Calculations on monoclinic Mn₅CoS₄ in Pm, No. 6 with r2SCAN with the gap of HSE06, with independent particles yield a film k at 193 nm of 1.51 and a real part of the film's complex refractive index at 193 nm of 2.21. Calculations on monoclinic OsMo₄Ta₃Hf₄ in C2/m, No. 12 with DFT (r2SCAN) yield a net magnetic moment μ of 0.00 Bohr magnetons per atom. Calculations on orthorhombic CsKrF₃ in Cmmm, No. 65 with hybrid DFT (HSE06) yield a calculated direct band gap of 2.35 eV. Calculations on anti-B-sesquioxide-type Mg₃N₂ with r2SCANh yield a calculated direct band gap of 2.82 eV, a crystal density of 2.94 g/cc and a signed distance to the hull of all other phases (positive above) of 92 meV per atom. As measured, Mg3N2 (Ia-3) has a band gap of 2.8 eV and a density of 2.71 g/cm³ (specific gravity). Calculations on rhombohedral YTlO₂ in R3̄m, No. 166 with r2SCAN+rVV10 yield a crystal density of 8.10 g/cc, a signed distance to the hull of all other phases (positive above) of 91 meV per atom and a cohesive energy per atom of 5.70 eV atom⁻¹. With r2SCAN+rVV10, we obtain for monoclinic Zr₇Mg₄N₁₁ in C2/m, No. 12 a net magnetic moment μ of 0.00 Bohr magnetons per atom. With DFT (r2SCAN), we obtain for the (1 0 0) surface plane of triclinic Al₃Cs₃OSe₅ in P1̄, No. 2 a specific surface energy of 0.11 J/m2. With r2SCAN+DMFT at 600 K with no U on the anions, we obtain for VO in Pmmn (double counting: following, bands: r2scan, kelvin: 600, wavelength: 633) a paramagnetic-phase gap from DMFT optics of 2.0 eV and a solar-weighted absorptance of the 200-nm-thick insulator film from dynamical mean-field theory of 25 %. With DFT (r2SCAN), we obtain for orthorhombic YNaB₈ in Cmmm, No. 65 an enthalpy of formation of -0.36 eV atom⁻¹. Calculations on hexagonal Nb₃BiS₆ in P6₃22, No. 182 (temperature: 300) with DFT (r2SCAN) (remark: without scattering by electrons) yield a maximum directional lattice thermal conductivity at 300 K from the Boltzmann transport equation with r2SCAN of 8.76 W m-1 K-1, an average LTC at 300 K excluding isotope scattering, from r2SCAN Boltzmann transport calculations of 7.05 W m-1 K-1, a κ_L along a at 300 K (BTE, r2SCAN) of 8.76 W m-1 K-1, a BTE-calculated b-direction phonon thermal conductivity κ_ph at 300 K in r2SCAN of 8.76 W m-1 K-1 and a κ_L along c at 300 K (r2SCAN-BTE) of 3.51 W m-1 K-1. With DFT (r2SCAN), we obtain for tetragonal SnHfSe₄ in P4₁22, No. 91 an enthalpy of formation of -0.94 eV atom⁻¹. With r2SCAN+rVV10, we obtain for the (111) surface of Cs2(NO3)Br in Pnma a specific surface energy of 0.22 J/m2. Calculations on the (1 0 1) surface plane of tetragonal AlZnHgCuS₄ in I4̄, No. 82 with r2SCAN+rVV10 (remark: may be polar) yield a specific surface energy of 0.80 J/m2. Calculations on PbSn7O16 in Cmmm with r2SCAN+rVV10 yield a calculated VBM–CBM gap of 1.27 eV. Calculations on Bi2Sb2Te3 in R-3m with r2SCAN+D4 yield a shear modulus G of 19 GPa and an E of 48 GPa. With DFT (r2SCAN), we obtain for the (112̄2) surface plane of trigonal GaIrZrMg in P3̄, No. 147 an E_vac − E_F of 3.24 eV. Calculations on trigonal ZnGeTe₂ in P3m1, No. 156 with r2SCAN+rVV10 yield a volume per atom of 28.0 Å^3/atom. With DFT (r2SCAN), we obtain for rhombohedral Zn(OH)₂·H₂O in R3, No. 146 a crystal density of 2.45 g/cc, a signed distance to the hull of all other phases (positive above) of 47 meV per atom and a cohesive energy per atom of 3.56 eV atom⁻¹. With r2SCAN+U, we obtain for orthorhombic Cu₂O in Cmce, No. 64 a volume per atom of 12.5 Å^3/atom. In experiments on Cu2O (Pn-3m), the volume is 12.96 Å³/atom (diffraction). With hybrid DFT (HSE06), we obtain for trigonal InBa₂LiTe₃ in P3m1, No. 156 a calculated VBM–CBM gap of 1.92 eV. With ensemble Monte Carlo (on r2SCAN's valleys corrected by HSE06), we obtain for orthorhombic Ga₃AgAs₂S₂ in Pmc2₁, No. 26 (bands: hse06, direction: fastest, kelvin: 300, field: 100, length: 50) a transient electron drift velocity averaged over the initial 50 nm at 100 kV/cm of 4.00 10⁷ cm/s and an electron mobility parallel to the electric field (Monte Carlo) of 2100 cm² V⁻¹ s⁻¹. With DFT (r2SCAN), we obtain for hexagonal TiB₂ a line resistivity at 8 nm linewidth and 300 K (square cross-section, r2SCAN) of 30.1 μΩ-cm. With DFT (r2SCAN), we obtain for cubic TiB₁₂ in Fm3̄m, No. 225 a calculated VBM–CBM gap of 0.00 eV. Calculations on cubic GaInF₆ in Pn3̄, No. 201 (carriers: electrons) with hybrid DFT (HSE06) yield a HSE06 electron effective mass along the lightest direction of 0.51 mₑ, a HSE06 conduction-band effective mass in the heavy-mass direction of 0.51 mₑ, a conduction-band DOS effective mass from HSE06 of 0.50 mₑ, an assured m*_DOS,e (HSE06) of 0.50 mₑ, a HSE06 conduction-band complexity factor of 1 and an assured electron Fermi-surface complexity factor N_v*K* at the HSE06 level of 1.